DFT results

crystal	symmetry	system	measured	theory	remark	calculated smallest valence-to-conduction band gap at the same k-point [eV]
HfZr2O6	P-3m1	-	-	DFT (PBE)	-	3.770
GeSi2N4	P21/m	+1.5% shear strain between [010] and [100]	-	PBE+D3(BJ)	-	3.863
O8 Si3 Ti1	Immm	-	-	DFT (PBEsol)	-	1.709
As3 Ga3 H2	-	free-standing 2D crystal, on the lattice of Ga3P3H2	-	HSE06@PBE	-	2.074
LaScO3	P3m1	-	LaScO3 (Pnma): band gap 6.0 eV (onset of optical conductivity)	GW (G₀W₀@PBEsol)	-	5.609
Sc2 Se2 Te1	-	free-standing 2D crystal	-	HSEsol	doubtful	2.309
CdI2-type magnesium iodide	P-3m1	-	-	r²SCAN+rVV10	-	4.440
zincblende aluminum antimonide	-	-	smallest direct gap 2.21 eV (298 K)	GW (G₀W₀@PBE)	-	2.338
ytterbium dihydride	Pnma	-	-	rSCAN	4f levels left out	4.476
ScIn3O6	R3	-	-	PBE+U	-	2.378
tetragonal BiOCl	P4/nmm	-	smallest direct gap 3.5 eV (298 K, optical absorption)	r²SCAN+D4	-	3.437
S5 Se3 W4	Pm	Pm order with 35% unlike pairs	-	r²SCAN0	-	2.493
h-boron nitride	P6_3/mmc	+2.25% shear strain between [11-20] and [1-100]	BN (hexagonal (layered), P63/mmc): smallest direct gap 6.42 eV (film, 300 K, photocurrent excitation spectroscopy)	optB88-vdW	-	3.643
Cd1 Te3 Zn2	P3m1	-	-	HSE06@PBE	-	1.704
molybdenum sulfide selenide	P-3m1	+3.6% biaxial strain in the (0001) plane, other dimensions held	-	PBE+D3(BJ)	-	1.263
ScGaN2	P3m1	+3% biaxial strain in the (11-20) plane	-	DFT-LDA	-	2.086
Ge5 Pb1 Si4	I-4m2	-	-	GFN1-xTB (tight binding)	-	0.250
scandium aluminate	R3m	-	-	HSE06 hybrid DFT	-	6.272
Ge1 Si3	P3m1	-1.2% biaxial strain in the (0001) plane	-	PBE0@PBE	-	1.981
InGa5Al2N8	I-4m2	-	-	DFT (PBEsol)	-	1.724
WO3	P4/nmm	+1.6% biaxial strain in the (001) plane	unstrained WO3 (P21/c): smallest direct gap 3.5 eV (direct optical gap, photoelectrochemical)	HSE06@PBE	-	2.184
Al1 Ga1 O3	R3c	+1% uniaxial strain along [1-100]	Al1 Ga1 O3 (alloy, R-3c): band gap 6.45 eV (film, XPS energy-loss onset)	HSE06 hybrid DFT	-	5.803
Ge1 O2 Sn1	Cmc2_1	-	-	revPBE	-	2.129
Hf2SnSiO8	I-4m2	-	-	DFT-LDA	-	3.443
Hf1 S4 Ti1	P-3m1	-1% biaxial strain in the (0001) plane	-	GW (G₀W₀@PBE)	-	1.550
LiOH	P4/nmm	-1.6% uniaxial strain along [110]	-	PBE+D3(BJ)	-	4.377
O2 Sn1 Zn1	P4mm	-	-	HSE06@PBE	-	2.471
rutile germanium oxide	P4_2/mnm	-3% biaxial strain in the (001) plane	unstrained GeO2 (rutile, P42/mnm): band gap 4.68 eV (10 K, optical absorption)	HSE06@PBE	-	3.291
O6 Pb2 Sn1 Ti1	Pmm2	-	-	DFT (PBEsol)	-	1.765
Hf1 O8 Ti3	Cm	-1% biaxial strain in the (100) plane	-	PW91	-	2.921
WMo3O12	Pm	+2% uniaxial strain along [100]	-	rVV10	-	2.613
magnesium metasilicate	Pnma	-	MgSiO3 (enstatite, Pbca): band gap 8.8 eV (300 K, normal-incidence specular reflectance)	HSE06@PBE	-	7.494